According to HISS, the (110) facet of full-Heusler Ru2TiSi (10.5 Å film) has a workfunction of 4.23 eV.

At the rVV10 level, an isolated sheet of SnInScF6 [P3] (1 layer) (remark: doubtful) shows an E_vac − E_CBM of 3.81 eV.

According to PET-OMat-S (machine-learned potential), a substitutional Zn impurity at the Al site in Al3Pt2Y [P-3m1] (1 in 27) has a substitutional energy of 0.49 eV.

At the DFT (PBEsol) level, a (110) film of MnPtCuAl (about 11 Å thick, with Ga for the outermost Al) shows a mean NN distance of 2.554 Å, a distance between the outermost atomic planes of 8.678 Å and a first-neighbor distance from a substitutional site to the film's host atoms of 2.572 Å.

According to r2SCAN+rVV10, Ru2Al2Cu [P4/m] has an electronic DOS in a window of about ±0.4 eV centered on the Fermi energy of 0.602 states/eV per atom.

According to DFT (PBEsol), a substitutional Ca impurity at the Ti site in A15 AuTi3 (1 in 24) has a substitutional energy of 2.33 eV.

At the DFT (PBEsol) level, a neutral Ir vacancy (site 2 of 3) in La2Ir4CoAs3 [P-4m2] (30-atom cell, from the pure elements) shows a formation enthalpy of 0.72 eV.

At the DFT (PBEsol) level, Ga12Sn3Sb6TeS2 [Fmm2] (remark: doubtful: the smearing may have much effect on the result) shows an isotropic shear modulus μ (Hill approximation) of 23.68 GPa and an aggregate Young's modulus Y (VRH) of 60.92 GPa.

At the r2SCAN meta-GGA level, Pb2Ru [I4/mcm] shows a heat of formation of 0.22 eV/atom.

At the HSE06 hybrid DFT level, Pt6Te7I [R3m] (far pair) (remark: doubtful: it includes the strain energy of another functional's geometry) shows a binding energy E_b of the defect pair (negative for attraction) of -0.220 eV.

According to DFT (PBEsol), a neutral Cr-site vacancy in CrTiHf2N4 [I-4m2] (32-atom cell) has an electronic DOS in a window of about ±0.4 eV centered on the Fermi energy of 0.371 states/eV per atom, a spin polarization near the Fermi level of 10.15 % and a maximum spin magnetic moment on a single atom of 2.343 μ_B.

Experimentally, Zn2MgO3 (alloy, P63mc) has a band gap of 3.99 eV (film, optical transmission). According to HSE06 hybrid DFT, a substitutional Fe impurity at the Zn site (site 3 of 4) in Zn2MgO3 [Amm2] (1 in 8) (remark: doubtful) has a theoretical largest eigenvalue gap in the neighborhood of the Fermi level of 1.140 eV.

At the HSE06 hybrid DFT level, Y2La2Ge2O [I4/mmm] (remark: doubtful: it includes the strain energy of another functional's geometry) shows a heat of formation of -1.54 eV/atom.

At the BEEF-vdW level, Sb substituting for Sn in Ta3Sn [Pm-3n] (1 in 16) (remark: doubtful: it includes the strain energy of another functional's geometry) shows a substitutional energy of -0.28 eV.

According to r2SCAN meta-GGA, neutral Sn on the Ge site (site 1 of 2) in SnHfGe2O8 [Imm2] (36-atom cell) has a theoretical largest eigenvalue gap in the neighborhood of the Fermi level of 2.563 eV and a theoretical ε(lowest unoccupied) − ε(highest occupied) of 2.563 eV.

At the DFT (PBEsol) level, neutral interstitial Xe in PdSrGe3 [I4mm] (25-atom cell, from the pure elements) shows a formation enthalpy of 7.10 eV.

According to r2SCAN+D3(BJ), an isolated sheet of Mo3Nb2Se10 [Cm] (2 layers) has an electronic DOS in a window of about ±0.2 eV centered on the Fermi energy of 0.216 states/eV per atom.

At the HSE06 hybrid DFT level, a substitutional Sb impurity at the Si site in Ag3SiF7 [Cm] (1 in 4) (remark: doubtful: it includes the strain energy of another functional's geometry) shows a substitutional energy of 6.19 eV.

At the AM05 level, Ir5Ca2B4 [Fmmm] shows an electronic DOS in a window of about ±0.4 eV centered on the Fermi energy of 0.343 states/eV per atom.

According to HSE06 hybrid DFT, a substitutional C impurity at the O site in Al2Sc6O [Fm-3m] (1 in 4) has an electronic DOS in a window of about ±0.4 eV centered on the Fermi energy of 0.771 states/eV per atom.

At the AM05 level, Sn6Se5 [C2/m] (remark: doubtful: it includes the strain energy of another functional's geometry) shows a heat of formation of -0.31 eV/atom.

At the PET-MAD-S 1.6 (machine-learned potential) level, neutral Ga on the Sb site in GaBAsSb [Pmm2] (32-atom cell, from the pure elements) shows a formation enthalpy of -0.19 eV.

At the r2SCAN meta-GGA level, W3Zr3N4 [C2] shows a heat of formation of -0.85 eV/atom.

According to PET-OMAD-S (machine-learned potential), Ag substituting for Hf in Hf2Si [I4/mcm] (1 in 16) has a substitutional energy of 1.87 eV.

According to r2SCAN meta-GGA, the (110) surface of Sc3BC3 [P4/mmm] (7.0 Å film) has a specific surface energy of 1.26 J/m².

According to DFT-LDA, the (11-20) surface of InAl2PSb2 [P3m1] (4.3 Å film) has a valence band maximum below the vacuum level of 5.47 eV.

According to r2SCAN meta-GGA, a substitutional W impurity at the Ag site in 2H-silver aluminum oxide (1 in 8) has a lattice parameter a of 2.878 Å, a unit-cell edge length c of 12.41 Å, an average distance from the dopant site to its 2 nearest neighbors of 1.928 Å and a relative change in volume per atom of 1.110 %.

At the DFT-LDA level, an isolated sheet of SnZrS4 [C2/m] (2 layers) shows a hole effective mass (harmonic mean over directions) of 0.586 m_e.

At the r2SCAN meta-GGA level, AlBaGe [P-6m2] shows an electronic DOS in a window of about ±0.4 eV centered on the Fermi energy of 0.468 states/eV per atom.

At the DFT (PBEsol) level, the (010) facet of RhHfSi [Pnma] (7.8 Å film) shows an electronic DOS in a window of about ±0.2 eV centered on the Fermi energy of 0.878 states/eV per atom.

According to r2SCAN meta-GGA, a neutral Ga-site vacancy in AlGa2Pd4Ca [R-3m] (32-atom cell) has an average outward relaxation of the first-neighbor shell around the defect of 0.005 Å and a max. displacement of host atoms of 0.090 Å.

At the HSE06 hybrid DFT level, a neutral Rh vacancy in MgMoRh2 [P4/mmm] (32-atom cell, from the pure elements) (remark: doubtful: it includes the strain energy of another functional's geometry) shows a formation enthalpy of 2.84 eV.